Calculated properties

formula & space group & experiment & theory & result \\
\hline
C$_8$H$_{23}$Cl$_2$N$_3$V & Cc & - & r2SCAN+rVV10 & valence band edge splitting ΔE$_v$ between spin channels 1.73 eV; E$_{CBM}$(opposite spin) − E$_{CBM}$ 0.52 eV \\
La2MnNiGe4 & Amm2 & - & r²SCAN & formation enthalpy -0.70 eV atom⁻¹ \\
Cr$_2$MoV & F$\bar{4}$3m & - & r²SCAN & reflectance at 450 nm 60 %; reflectance at 550 nm 61 %; reflectance at 633 nm 59 %; reflectance at 650 nm 58 % \\
Ti$_6$Sr$_2$O$_{13}$ & C2/m & - & r2SCAN+U shifted to the HSE06 gap & calculated energy difference ΔE (absorption onset minus band gap) 0.07 eV; direct absorption onset at α = 10 μm⁻¹ 1.48 eV; theoretical maximum power conversion efficiency of a 0.5 μm thick solar cell from direct absorption 30.2 % \\
Ta6WMo5 & Immm & - & r²SCAN & Ta 5d contribution to N(E$_F$) in states per eV per Ta atom 0.40; W 5d contribution to N(E$_F$) in states per eV per W atom 0.69; Mo 4d contribution to N(E$_F$) in states per eV per Mo atom 0.63 \\
In$_4$Cu$_2$Y$_3$ & C2/m & - & r²SCAN & principal component of the electric field gradient at the copper site 4.70 ×10²¹ V/m²; EFG asymmetry (Cu) 0.22; magnitude of the Cu quadrupole coupling constant 25.0 MHz; highest ν$_{NQR}$(Cu) 12.6 MHz \\
C$_{11}$H$_6$F$_5$NO$_2$ & P$\bar{1}$ & - & r2SCAN+rVV10 shifted to the HSE06 gap & long-wavelength index of refraction 1.74; clamped-ion dielectric permittivity ε(∞) 3.03; refractive index n (λ = 589 nm) 1.81; birefringence in the long-wavelength limit 0.507; birefringence Δn at 589 nm 0.621; Abbe number 13 \\
Er$_2$PrCs$_3$Te$_6$ & C2/m & - & r2SCAN+rVV10 & Cs 5p electron count per atom (filled states) 6.0; VBM-referenced center of mass of the occupied Cs 5p partial DOS -8.71 eV; Pr 5d electron count per atom (filled states) 1.8; Er 5d electron count per atom (filled states) 1.8; Te 5s electron count per atom (filled states) 1.7; VBM-referenced center of mass of the occupied Te 5s partial DOS -10.16 eV \\
SnK$_5$As$_3$ & P2$_1$/c & volume = 32.29 Å³/atom (293 K, diffraction) & r2SCAN+rVV10 & average volume per atom 31.7 Å³ per atom \\
FeBiIO$_6$ & P$\bar{3}$1c & - & r²SCAN & principal component of the electric field gradient at the bismuth site -4.71 ×10²¹ V/m²; EFG asymmetry (Bi) 0.00; magnitude of the Bi quadrupole coupling constant 48.1 MHz; highest ν$_{NQR}$(Bi) 8.02 MHz; principal component of the electric field gradient at the iron site 0.68 ×10²¹ V/m²; EFG asymmetry (Fe) 0.00 \\
LuCsP$_2$O$_7$ & P2$_1$/c & - & r²SCAN & rate of change of the band gap with pressure 88.1 meV/GPa; calculated band-gap deformation potential dE_g/d ln V -3.88 eV; calculated volume deformation potential of the minimum direct band gap -5.25 eV; bulk modulus 44.0 GPa \\
Ga$_2$Pt$_3$Sb & Cmcm & - & r²SCAN & reflectance at 450 nm 53 %; reflectance at 550 nm 53 %; reflectance at 633 nm 57 %; reflectance at 650 nm 58 % \\
SrMnBi2 & I4/mmm & - & r2SCAN+SOC & MCA constant 1.70 MJ/m³; magnetocrystalline anisotropy energy 1.3 meV per magnetic atom \\
Bi$_2$Au$_2$Ag & P4/mbm & - & r²SCAN & interband part of Im ε(ω) at a photon energy of 0.5 eV 64; interband part of Im ε(ω) at a photon energy of 0.75 eV 55; interband part of Im ε(ω) at a photon energy of 1 eV 47; interband part of Im ε(ω) at a photon energy of 1.25 eV 37; interband part of Im ε(ω) at a photon energy of 1.5 eV 34; interband part of Im ε(ω) at a photon energy of 2 eV 26 \\
Ba2Zn3Si & Fmmm & - & r²SCAN & interband part of Im ε(ω) at a photon energy of 3 eV 7.6; interband part of Im ε(ω) at a photon energy of 5 eV 5.8 \\
VAgNa$_4$Cl$_8$ & Cmmm & - & r2SCAN+U+rVV10 shifted to the HSE06 gap & long-wavelength index of refraction 1.73; clamped-ion dielectric permittivity ε(∞) 3.01; refractive index n (λ = 589 nm) 1.88; birefringence in the long-wavelength limit 0.144; birefringence Δn at 589 nm 0.463; direct absorption onset at α = 1 μm⁻¹ 2.34 eV \\